DFT results

- VNiF8 (space group C2/m): r²SCAN+U computed min. direct gap 1.15 eV
- OsNiHfB (space group Pmma): DFT (r2SCAN) average volume per atom 12.4 Å³ per atom
- Ba2LuNbO6 (space group I4/m): DD-RSH-CAM with spin-orbit coupling computed lowest direct band-to-band transition energy minus band gap in DD-RSH-CAM 0.00 eV
- LiPO3 (space group C2/c): hybrid DFT (HSE06) average volume per atom 11.3 Å³ per atom; vs expt.: LiPO3 (P21/c): volume 11.91 Å³/atom (diffraction)
- Ta4ZrC5 (space group R-3m): DFT-PBE average volume per atom 11.5 Å³ per atom
- MoS2 (space group P63/mmc): DFT-PBE ΔH_f -0.89 eV atom⁻¹; vs expt.: MoS2 (molybdenite, C7, P63/mmc): formation enthalpy -276.1 kJ/mol, or -0.9539 eV/atom (298.15 K)
- IrAgF6 (space group R-3): r²SCAN+rVV10 site magnetic moment (max.) 0.79 μ_B, saturation magnetisation μ_0M_s 0.21 T, magnitude of the spin polarization at the Fermi level 100 %, magnetic energy difference ΔE = E_other − E_FM (lowest-energy other order) 14.4 meV per magnetic atom
- BePt2Zr3 (space group Fd-3m): DFT (r2SCAN) average volume per atom 17.7 Å³ per atom